{"compound": "cubic perovskite EuTiO₃", "method": "vdW-DF-cx", "volume [Å³ per atom]": 12, "measured": "volume = 11.91 Å³/atom (diffraction)"}
{"compound": "AgGaTe2", "space_group": "I-42d", "method": "r²SCAN+D3", "formation energy [eV per atom]": -0.3, "measured": "formation enthalpy = -140.2 kJ/mol"}
{"compound": "Cr3Si", "space_group": "Pm-3n", "method": "vdW-DF-cx", "bulk modulus [GPa]": 263}
{"compound": "double perovskite Ba₂ZnWO₆", "system": "r2SCAN-optimized structure", "method": "HISS", "theoretical band gap [eV]": 5.2}
{"compound": "cubic ZrN", "method": "r²SCAN+D4", "volume [Å³ per atom]": 12, "measured": "volume = 11.99 Å³/atom (diffraction)"}
{"compound": "bunsenite (NiO)", "method": "GGA-PBE", "lattice constant a [Å]": 4.192, "measured": "a = 4.195 Å (α, NaCl type)"}
{"compound": "cubic PbF₂", "space_group": "Fm3̄m, #225", "method": "r²SCAN+D3", "volume [Å³ per atom]": 17, "measured": "volume = 18.02 Å³/atom (diffraction)"}
{"compound": "RTA (RbTiO(AsO₄))", "method": "PBE0", "volume [Å³ per atom]": 15, "measured": "volume = 14.78 Å³/atom (10 K, diffraction)"}
{"compound": "beta-pyrochlore CsOs₂O₆", "method": "HSE06+D3", "net magnetic moment [μB per atom]": 0.0}
{"compound": "La3S4", "space_group": "I-43d", "method": "r²SCAN", "formation energy [eV per atom]": -2.5, "measured": "formation enthalpy = -401 kcal/mol (298 K)"}
{"compound": "orthorhombic BaMnF₄", "space_group": "Cmc2₁, #36", "method": "optB88-vdW", "lattice constant a [Å]": 4.269, "lattice constant b [Å]": 15.028, "lattice constant c [Å]": 5.939, "measured": "a = 4.219, b = 15.098, c = 6.001 Å (245 K, diffraction, on the paper's own axes)"}
{"compound": "matlockite-type SrClF", "space_group": "P4/nmm", "method": "vdW-DF3-opt2", "volume [Å³ per atom]": 19, "measured": "volume = 19.74 Å³/atom (diffraction)"}
{"compound": "siderite (FeCO₃)", "space_group": "R3̄c, #167", "method": "vdW-DF2, under hydrostatic pressure", "bulk modulus [GPa]": 96, "measured": "bulk modulus = 117 GPa"}
{"compound": "B2 TmCd", "method": "PBE+D3", "volume [Å³ per atom]": 24, "measured": "volume = 24.21 Å³/atom (diffraction)"}
{"compound": "K2Si4O9", "space_group": "P63/m", "method": "vdW-DF-cx", "formation energy [eV per atom]": -2.7, "measured": "K2Si4O9 (triclinic, P-1): formation enthalpy = -4315.8 kJ/mol (298 K)"}
{"compound": "alpha-SnSe", "method": "BLYP, Reuss's bound, as under hydrostatic pressure", "remark": "it relaxed far from the starting structure", "bulk modulus [GPa]": 2, "measured": "bulk modulus = 31.1 GPa (alpha-SnSe, GeS type, orthorhombic Pnma, synchrotron powder XRD in DAC)"}
{"compound": "B2 RuGa", "space_group": "Pm-3m", "method": "vdW-DF-cx", "lattice constant a [Å]": 2.997, "measured": "a = 3.01 Å (diffraction)"}
{"compound": "CoPdO₂ delafossite", "method": "revPBE+D3", "bulk modulus [GPa]": 213, "measured": "bulk modulus = 224 GPa (3-layer polytype, powder, high-pressure XRD to 10 GPa)"}
{"compound": "cotunnite-type CaH₂", "method": "vdW-DF-cx", "lattice constant a [Å]": 5.833, "lattice constant b [Å]": 3.539, "lattice constant c [Å]": 6.719, "measured": "a = 5.995, b = 3.598, c = 6.806 Å (293 K, diffraction, on the paper's own axes)"}
{"compound": "tetragonal LaOCl", "space_group": "P4/nmm, #129", "method": "r²SCANh", "theoretical band gap [eV]": 5.5}
{"compound": "monoclinic B₄C", "space_group": "Cm, #8", "system": "r2SCAN-optimized structure", "method": "r²SCANh", "theoretical least direct gap [eV]": 4.12, "measured": "B4C (R-3m): band gap = 2.09 eV (boron carbide, exact stoichiometry not stated; later revised value)"}
{"compound": "schafarzikite (FeSb₂O₄)", "method": "PBE+U", "remark": "the highest polar mode's", "TO phonon at Γ [cm⁻¹]": 651}
{"compound": "greenockite (CdS)", "method": "HSE06", "lattice constant a [Å]": 4.171, "lattice constant c [Å]": 6.774, "measured": "a = 4.135, c = 6.712 Å (wurtzite, 298 K, X-ray diffraction)"}
{"compound": "L21-Ni₂TiAl", "method": "MACE-MPA-0 (a learned potential that was trained on PBE), at its own relaxed structure and not DFT's", "formation energy [eV per atom]": -0.6}